DFT results

Formula & Space group & Case & Theory & Remark & Result & measured \\
\hline
Mo2ReS3Se3 & - & sheet, -1.5% biaxial strain in its plane & PBEsol & - & strain energy E$_{s}$ 2.748 meV/atom; mean in-plane stress (σ$_{xx}$ + σ$_{yy}$)/2 (negative in compression) -0.686 N/m & - \\
ordered Ga$_{0.125}$Al$_{0.875}$N & P3m1 & - & PBE & - & m$_{h}$* (harmonic average over directions) 0.815 mₑ & - \\
LiNbSe3 & R-3c & - & r2SCAN & - & unit cell dimension a 6.768 Å; length of lattice vector c 17.09 Å; density 4.948 g/cm^3; mean nearest-neighbour distance 2.533 Å; minimum first-shell distance around Li 2.524 Å; longest Li–neighbour distance in the first coordination sphere 2.524 Å & - \\
tetragonal perovskite barium titanium oxide & - & -1.5% uniaxial strain parallel to [001] & SevenNet-0 (machine-learned potential) & - & strain energy E$_{s}$ 0.497 meV/atom; axial stress under uniaxial loading (tensile positive) -0.786 GPa & - \\
Pt$_{3}$Cd$_{3}$In$_{2}$ & Pmm2 & - & PET-OMAD-S (machine-learned potential) & - & average volume per atom 17.8 Å3/atom & - \\
Mo2S3Se & P21/m & +2.4% biaxial strain in the (001) plane, other dimensions held & GLLB-SC & - & theoretical bandgap 0.84 eV & Mo2S3Se (alloy, P63/mmc): optical gap = 1.79 eV (1 layer, photoluminescence) \\
Ge$_{2}$SiN$_{4}$ & Cc & - & PET-MAD-S 1.6 (machine-learned potential) & - & average volume per atom 10.6 Å3/atom & - \\
Cd$_{3}$NiS$_{4}$ & Amm2 & - & PET-OMat-S (machine-learned potential) & - & average volume per atom 23.5 Å3/atom & - \\
aluminium titanate & Cmc2$_{1}$ & +2% uniaxial strain parallel to [010] & rigid-ion Morse (force field) & - & average volume per atom 10.2 Å3/atom & - \\
GeSi5 & Imm2 & - & LDA & - & theoretical direct gap E$_{g}$,dir 0.930 eV & - \\
WC-type niobium mononitride & P$\bar{6}$m2 & at a pressure of 6 GPa & rSCAN & - & DOS within ~0.2 eV of E$_{F}$ 0.089 states/eV per atom & - \\
rock-salt protactinium nitride & - & - & r2SCAN & - & formation enthalpy -1.79 eV per atom & - \\
NiAs-type PtSb & P63/mmc & +2% biaxial strain in the (11-20) plane, other dimensions held & PET-OMAD-S (machine-learned potential) & without LO-TO splitting & highest Γ-point phonon frequency 156 cm-1 & - \\
CsCu$_{4}$Se$_{3}$ & P4/mmm & in the CsAu$_{4}$Se$_{3}$ lattice & RPBE & - & DOS(E$_{F}$) 0.478 states/eV per atom & - \\
HgCePd & P$\bar{6}$2m & - & r2SCAN & - & theoretical bandgap 0.00 eV & - \\
In8N5Sb3 & Pm & - & PET-MAD-S 1.6 (machine-learned potential) & - & G$_{H}$ 17.32 GPa; E$_{Hill}$ 47.03 GPa; ν$_{VRH}$ 0.358; longitudinal acoustic velocity (polycrystalline average) 3.563 km/s; S-wave velocity of the polycrystalline material 1.677 km/s; Θ$_{D}$ (elastic) 198.1 K & - \\
Na$_{2}$PtC$_{2}$ & P$\bar{3}$m1 & - & optB88-vdW & - & theoretical bandgap 0.34 eV & - \\
MgGeZnO$_{3}$ & P3m1 & in the MgCdZnO$_{3}$ lattice & LDA & - & conduction-band effective mass 0.47 mₑ & - \\
FeLa2BiO6 & R-3 & - & MACE-MPA-0 (machine-learned potential) & - & average volume per atom 14.9 Å3/atom & - \\
FeNiB2 & Imma & - & MS2 & - & total magnetic moment per atom 0.22 Bohr magnetons per atom & - \\
Nb$_{3}$W$_{3}$PtAl & R3 & - & r2SCAN & - & DOS within ~0.2 eV of E$_{F}$ 1.123 states/eV per atom & - \\
Ti$_{6}$AlSiC$_{4}$ & P$\bar{6}$m2 & - & optB88-vdW & - & formation enthalpy -0.91 eV per atom & - \\
GaBP$_{2}$ & P3m1 & - & PBE & - & theoretical direct gap E$_{g}$,dir 0.955 eV & - \\
In$_{4}$GaSbAs$_{4}$ & I$\bar{4}$m2 & - & PBEsol & - & density 5.579 g/cm^3; mean nearest-neighbour distance 2.616 Å; unit cell dimension a 4.311 Å; length of lattice vector c 30.44 Å; average nearest-neighbor distance at the 4-coordinate Sb site 2.769 Å & - \\